According to GGA-PBE, L10 manganese aluminum has a bulk modulus of 132 GPa.
According to DFT-LDA, RuRhCo2 (P3m1) (remark: without LO-TO splitting) has a highest zone-center phonon of 317 cm-1.
As measured, HgS (P3221) has a band gap of 2.0 eV. According to HSEsol, wurtzite HgS (P63mc) has a calculated smallest direct gap of 0.335 eV.
At the PBE+D3(BJ) level, trigonal PtSeTe (#156) (at 2 GPa) shows a change in volume of -2.494 %.
According to SevenNet-l3i5 (machine-learned potential), orthorhombic ordered Zr$_{0.25}$Ti$_{0.75}$Si (#26) (Pmc21 order with 40% unlike pairs) has a formation energy of -0.81 eV/atom.
According to DFT-LDA, rhombohedral ordered Mg$_{0.5}$Zn$_{0.5}$Se$_{0.5}$Te$_{0.5}$ (#160) (remark: doubtful: it includes the strain energy of another functional's geometry) has a formation energy of -0.78 eV/atom.
At the PBE+U level, orthorhombic EuGa$_2$Te$_4$ (#66) shows a volume of 33.9 Å³/atom.
According to GGA-PBEsol, tetragonal TiGa (#123) (on the lattice of MnGa) (remark: without LO-TO splitting) has a highest zone-center phonon of 370 cm-1.